Computed values

PET-OMat-S (machine-learned potential) run on w-BN [P63mc], -2.25% biaxial strain in the (0001) plane (remark: without LO-TO splitting) finished: highest zone-center phonon = 1149 cm-1 [measured: unstrained BN (hexagonal, AA' stacking, P63/mmc): highest zone-centre phonon = 1367 cm⁻¹ (infrared spectroscopy)]
DFT-PBEsol run on rock-salt tin monophosphide (remark: without LO-TO splitting) finished: highest zone-center phonon = 140 cm-1